{"formula": "TiPt2Se4Te2", "sg": "#164", "case": "+1% uniaxial strain along [11-20]", "xc": "PBEsol", "DOS near E_F (about ±0.2 eV) [states/eV per atom]": 0.374, "degree of spin polarisation around E_F [%]": 46.95, "largest single-site spin moment (m_max) [μB]": 0.351}
{"formula": "V6Pd2CuAu", "sg": "#38", "xc": "r²SCAN", "DOS near E_F (about ±0.4 eV) [states/eV per atom]": 0.842, "highest zone-center phonon frequency of the computed cell [1/cm]": 320.2, "ΔH_mix relative to V3PdCu (I4mm) and V3PdAu (I4mm) [meV/atom]": 12.19}
{"formula": "HfAu2Al", "sg": "#194", "xc": "r²SCAN", "DOS near E_F (about ±0.2 eV) [states/eV per atom]": 0.438}
{"formula": "zirconium nitride", "sg": "#189", "case": "+1.2% biaxial strain in the (0001) plane", "xc": "PBEsol", "DOS near E_F (about ±0.2 eV) [states/eV per atom]": 0.678, "strain energy per atom [meV/atom]": 5.278, "average in-plane normal stress (+ tensile, − compressive) [GPa]": 5.412}
{"formula": "CrBr2Cl", "sg": "P1", "xc": "GAM", "remark": "doubtful: it includes the strain energy of another functional's geometry", "heat of formation [eV per atom]": -0.9}
{"formula": "Heusler MnCo2Si", "case": "+1% biaxial strain in the (001) plane", "xc": "PBEsol", "remark": "without LO-TO splitting", "highest phonon wavenumber at q = 0 (without LO–TO splitting) [1/cm]": 322}
{"formula": "SrCoO6Br", "sg": "#149", "xc": "PBEsol", "remark": "doubtful", "orientationally averaged electronic relative permittivity ε_r,∞": 7.961, "n_∞ (orientational average)": 2.822}
{"formula": "HfTe", "sg": "#129", "xc": "BEEF-vdW", "DOS near E_F (about ±0.4 eV) [states/eV per atom]": 0.720}
{"formula": "TaVN2", "sg": "#174", "xc": "PBEsol", "remark": "without LO-TO splitting", "highest phonon wavenumber at q = 0 (without LO–TO splitting) [1/cm]": 737}
{"formula": "Pb2SeS", "sg": "#123", "lab value": "PbS0.5Se0.5 (alloy, Fm-3m): band gap = 0.33 eV (300 K)", "xc": "r2SCAN+SOC", "remark": "doubtful: the gap is so narrow that the bands may be crossed or inverted", "calculated energy gap [eV]": 0.0}
{"formula": "Mg2Pt4Pd2B", "sg": "#139", "xc": "PET-OMAD-S (machine-learned potential)", "bulk elastic modulus [GPa]": 170}
{"formula": "V3PdN", "sg": "Pm-3m", "xc": "r²SCAN", "ν_VRH": 0.325, "longitudinal wave velocity of the polycrystalline aggregate [km s⁻¹]": 7.081, "speed of sound (shear waves, polycrystal) [km s⁻¹]": 3.603, "Θ_D (elastic) [K]": 524.6}
{"formula": "Zr2Ti4CuAgN2", "sg": "#139", "xc": "vdW-DF3-opt2", "remark": "doubtful: the cell and its end members may not have kept one structure", "ΔH_mix relative to ZrTi2AgN (P4/mmm) and ZrTi2CuN (P4/mmm) [meV/atom]": 4.265}
{"formula": "Al4N3P", "sg": "#156", "xc": "PBEsol", "remark": "without LO-TO splitting", "highest phonon wavenumber at q = 0 (without LO–TO splitting) [1/cm]": 745}
{"formula": "Zr3Ir2PdAl3", "sg": "#189", "xc": "SevenNet-l3i5 (machine-learned potential)", "bulk elastic modulus [GPa]": 154}
{"formula": "PtCu2In", "sg": "I-4m2", "xc": "mBEEF", "heat of formation [eV per atom]": -0.3}